Simulation summary

formula, space group, case, observed, method, remark, result
cubic TlYbF3, No. 221, -, -, r²SCAN, doubtful: two programs disagree under PBEsol, formation energy -3.55 eV atom⁻¹
trigonal SnCd3STe3, No. 156, +1.6% biaxial strain parallel to (11-20), -, r²SCAN, -, strain energy 2.226 meV atom⁻¹; average of the two in-plane principal stresses (tension taken as positive) 0.730 GPa
ilmenite NiTiO3, -, "uniaxial ε_[0001] = +2%, ε_⊥ = 0", "unstrained NiTiO3 (R-3): saturation moment per atom 0.446 μB (in a saturating field, 1.5 K, pulsed-field magnetisation)", vdW-DF2, -, magnetization M 0.40 μB per atom
monoclinic C6F4I2, No. 14, at a pressure of 1 GPa, -, HSE06+D3, -, theoretical energy band gap 4.02 eV
orthorhombic PbFBr, No. 63, starting from the Cmcm structure, -, rVV10, -, elastic-constant Debye temperature T_D 136.2 K
cubic Sr4In6O12S, No. 217, -, -, GGA-PBEsol, -, theoretical direct band gap 1.542 eV
triclinic C34H20F4O2, No. 2, at a pressure of 4.5 GPa, -, r²SCAN+D3(BJ), -, maximum distance from C to its first-shell neighbors 1.444 Å; relative change in volume ΔV/V_0 -15.91 %
tetragonal Sn3Ge3Se5Te, No. 99, -1.6% biaxial strain parallel to (001), -, HSE, -, cell length a 4.103 Å; lattice constant c 18.00 Å; density ρ 6.008 g/cm³; ⟨d_NN⟩ 2.735 Å; shortest bond length from Te to its first coordination sphere 2.832 Å; maximum distance from Te to its first-shell neighbors 3.286 Å
tetragonal Sc3Ag2Hg, No. 123, -, -, HSE, -, lowest optical-branch frequency at the BZ center (negative for an imaginary mode) 64.29 cm^-1
Sn5Se6, R-3m, on the lattice of Sn5Te6, -, rev-vdW-DF2, -, density of states N(E) averaged over approximately E_F ± 0.4 eV 0.522 states/eV per atom
orthorhombic Hf2TaSi2Ge, No. 65, -, -, r²SCAN, -, formation energy -0.36 eV atom⁻¹
tetragonal CeRuBiO, No. 129, -, -, HSE, -, theoretical energy band gap 0.00 eV
trigonal HfRuCl6, No. 162, -, -, PBEsol+DMFT, -, largest paramagnetic-state d-shell local moment at long times 0.061 Bohr magnetons; largest unscreened (instantaneous) d-shell local moment 1.089 Bohr magnetons
tetragonal Ni8Al, No. 139, -, -, EAM (force field), -, arithmetic mean of the Voigt and Reuss shear moduli 70.04 GPa; VRH-averaged elastic modulus E 182.8 GPa; c11 266.7 GPa; c12 71.39 GPa; c13 128.8 GPa; c33 211.8 GPa
tetragonal Y2PdAu3Ga4, No. 115, lattice parameters set to Y2PdCu3Ga4 values, -, GGA-PBEsol, -, density of states N(E) averaged over approximately E_F ± 0.2 eV 0.447 states/eV per atom
rhombohedral Ca2HfBiO6, No. 146, -, -, MS0, doubtful: it includes the strain energy of another functional's geometry, formation energy -2.71 eV atom⁻¹